Computed values

Q: What does DFT (r2SCAN) give for Ba2Pt2SnSbGe4 [Amm2] (remark: without LO-TO splitting)?
A: The highest phonon wavenumber at q = 0 (without LO–TO splitting) is 212 cm^-1.

Q: What does DFT (PBEsol) give for L21 Ni2ZnGe?
A: The cell volume per atom is 11.7 Å3/atom.

Task: estimate the r2SCAN+D3(BJ) result for Hf2PtSe3Te3 [Cm, no. 8] (under uniaxial strain of -3% in the [010] direction).
Answer: cell volume per atom 26.5 Å3/atom

Q: What does MVS give for SnSi5C6 [P3m1]?
A: The hole effective mass m_h* harmonically averaged over directions is 0.617 m0.

Task: estimate the r2SCAN+D3(BJ) result for 2H-niobium disulphide (biaxially strained by -2.4% in the (0001) plane).
Answer: ε_⊥ (normal to the (0001) plane) 0.751 %

Q: What does TM give for CsKLi2Te2 [P-3m1]?
A: The ΔE_f is -1.06 eV per atom.

Task: estimate the DFT (PBEsol) result for ScHfN [P-6m2, no. 187].
Answer: lowest zone-center optical phonon frequency (negative if imaginary) 44.98 cm^-1

Task: estimate the DFT (PBEsol) result for AuSn2 [Pnnm, no. 58] (biaxially strained by +4.5% in the (010) plane).
Answer: DOS near E_F (about ±0.2 eV) 0.440 states/eV per atom and half-trace of the in-plane stress tensor (compression negative) 0.611 GPa

Task: estimate the DFT (r2SCAN) result for Pt3In2S2 [R-3m, no. 166] (cell parameters taken from Rh3In2S2).
Answer: DOS near E_F (about ±0.2 eV) 0.423 states/eV per atom

Q: What does PET-OMat-S (machine-learned potential) give for CdBeZn2S4 [P3m1, no. 156] (remark: without LO-TO splitting)?
A: The highest phonon wavenumber at q = 0 (without LO–TO splitting) is 574 cm^-1.

Q: What does HSE06+D3(BJ) give for NbIO4F2 [P1, no. 1] (remark: doubtful)?
A: The hole effective mass m_h* harmonically averaged over directions is 1.235 m0.

Q: What does DSH give for InHCl [Immm, no. 71] (cell parameters taken from InHBr)?
A: The calculated lowest direct band-gap energy E_dir is 3.452 eV.

Q: What does hybrid DFT (HSE06) give for Sr3Ti2SnO9 [P-3m1]?
A: The calculated lowest direct band-gap energy E_dir is 4.264 eV.

Q: What does SevenNet-l3i5 (machine-learned potential) give for Mg2TiGeO6 [C2/m, no. 12]?
A: The VRH shear modulus G is 53.08 GPa, the E_VRH is 142.9 GPa, the Poisson's ratio ν_H in the Hill approximation is 0.346, the polycrystalline longitudinal sound velocity is 7.061 km/s, the polycrystalline transverse sound velocity is 3.427 km/s and the θ_D from elastic constants is 536.8 K.

Task: estimate the DFT (PBEsol) result for ScPtPd2 [P4/mmm, no. 123] (remark: without LO-TO splitting).
Answer: highest phonon wavenumber at q = 0 (without LO–TO splitting) 222 cm^-1

Q: What does r2SCAN+SOC give for NbV2C2 [R-3m, no. 166]?
A: The ΔE_f is -0.62 eV per atom.

Q: What does DFT (r2SCAN) give for HfOS (hafnium oxysulfide) [P4/nmm, no. 129]?
A: The cell volume per atom is 13.3 Å3/atom.

Task: estimate the CAM-B3LYP result for LiCa2AsO [P4/mmm, no. 123].
Answer: calculated lowest direct band-gap energy E_dir 3.829 eV

Measurements on Na4OBr2 (I4/mmm) find a volume of 21.77 Å³/atom (diffraction).
Task: estimate the DFT (PBEsol) result for Na4OBr2 [I4/mmm, no. 139].
Answer: cell volume per atom 21.5 Å3/atom

Q: What does hybrid DFT (HSE06) give for SrTiPt2In [I-4m2, no. 119] (remark: without LO-TO splitting)?
A: The highest phonon wavenumber at q = 0 (without LO–TO splitting) is 209 cm^-1.

Q: What does hybrid DFT (HSE06) give for SrAuZn2Sn [I4mm]?
A: The calculated energy gap is 0.00 eV.

Q: What does PET-OMAD-S (machine-learned potential) give for Zr3Mo [Cmmm]?
A: The ΔE_f is 0.03 eV per atom.

Task: estimate the rev-vdW-DF2 result for Mg2Al2S3Te2 [P-3m1].
Answer: second-order elastic constant C13 12.70 GPa, second-order elastic constant C33 53.31 GPa, second-order elastic constant C44 13.63 GPa and Poisson's ratio ν_H in the Hill approximation 0.254

Q: What does vdW-DF-cx give for L12 VPt3 (remark: without LO-TO splitting)?
A: The highest phonon wavenumber at q = 0 (without LO–TO splitting) is 188 cm^-1.

Q: What does DFT (r2SCAN) give for CaB2SiO6 [R-3, no. 148] (biaxially strained by +1% in the (11-20) plane)?
A: The energy difference ΔE with respect to the unstrained lattice is 1.786 meV atom⁻¹ and the half-trace of the in-plane stress tensor (compression negative) is 2.989 GPa.

Task: estimate the MACE-MPA-0 (machine-learned potential) result for Ba2IrCu [Amm2, no. 38] (remark: without LO-TO splitting).
Answer: highest phonon wavenumber at q = 0 (without LO–TO splitting) 202 cm^-1

Q: What does DFT (PBEsol) give for CuPt3Cd8 [Pm-3m, no. 221]?
A: The polycrystalline longitudinal sound velocity is 3.181 km/s, the polycrystalline transverse sound velocity is 1.090 km/s and the θ_D from elastic constants is 134.3 K.

Task: estimate the MACE-MPA-0 (machine-learned potential) result for Y3GaO [Pm-3m].
Answer: VRH shear modulus G 44.43 GPa, E_VRH 112.5 GPa, second-order elastic constant C11 150.2 GPa, second-order elastic constant C12 45.31 GPa, second-order elastic constant C44 39.76 GPa and Poisson's ratio ν_H in the Hill approximation 0.266

Task: estimate the SevenNet-l3i5+D3(BJ) (machine-learned potential) result for TaNb2Sb3 [Imm2, no. 44] (remark: without LO-TO splitting).
Answer: highest phonon wavenumber at q = 0 (without LO–TO splitting) 230 cm^-1

Task: estimate the DFT (LDA) result for ZrNiCuAl [P-3m1, no. 164].
Answer: DOS near E_F (about ±0.2 eV) 0.539 states/eV per atom

Task: estimate the DFT (PBEsol) result for BaMgB2O5 [C2, no. 5] (biaxially strained by -1% in the (100) plane) (remark: without LO-TO splitting).
Answer: highest phonon wavenumber at q = 0 (without LO–TO splitting) 1362 cm^-1

Q: What does DFT (PBEsol) give for PdSbAs [Pmn21] (+1.6% biaxial strain in the (001) plane) (remark: without LO-TO splitting)?
A: The highest phonon wavenumber at q = 0 (without LO–TO splitting) is 225 cm^-1.